Calculated properties

Formula & Symmetry & System & Method & Remark & Result & expt. \\
\hline
SnTe2 & Pa-3 & - & PBEsol & - & lattice parameter along the a axis 7.459 Å & - \\
Hf$_3$SSe$_5$ & Cm, no. 8 & neutral selenium vacancy (site 1 of 5), 27-atom host supercell, chemical potentials taken from the elemental phases & RPBE & doubtful: it includes the strain energy of another functional's geometry & E$_f$ 2.86 eV & - \\
ordered ZnSe$_{0.5}$Te$_{0.5}$ & P3m1, no. 156 & - & PET-OMAD-S (machine-learned potential) & - & minimum optical phonon frequency ω$_{min}$ at the Γ point (imaginary modes negative) 43.67 cm-1 & - \\
CoTa2O6 & P42/mnm & - & PBEsol & - & largest local spin magnetic moment μ$_{spin}$ 2.548 μ_B & - \\
Au$_6$AsPS$_6$ & R3, no. 146 & - & PBEsol & - & m$_h$* (harmonic average over directions) 0.918 m0; G$_{Hill}$ 10.52 GPa; isotropic Young's modulus in the Voigt–Reuss–Hill (VRH) scheme 28.72 GPa; Γ-point frequency of the computational cell's topmost phonon branch 410.3 cm-1; mixing energy relative to Au$_3$AsS$_3$ and Au$_3$PS$_3$ in the R3c structure 0.770 meV atom⁻¹; Poisson's ratio from the Hill-averaged bulk and shear moduli 0.365 & - \\
ilmenite-type LiNbO$_3$ & - & - & PBE & - & calculated smallest direct gap 3.986 eV & LiNbO3 (R3c): smallest direct gap 4.12 eV (optical absorption) \\
hexagonal RbPb2AsBr2 & #187 & - & PBEsol & - & elastic stiffness coefficient c$_{44}$ 19.15 GPa; Poisson's ratio from the Hill-averaged bulk and shear moduli 0.307; isotropic aggregate V$_P$ 2.772 km/s; shear sound speed (polycrystalline) 1.463 km/s; Debye temperature (elastic) 152.7 K & - \\
Sr-Zr-Bi compound SrZrBi$_2$ & R$\bar{3}$m, no. 166 & (11$\bar{2}$0) face, 6.5 Å thick layer & PET-OMat-S (machine-learned potential) & - & surface formation energy 0.61 J m⁻² & - \\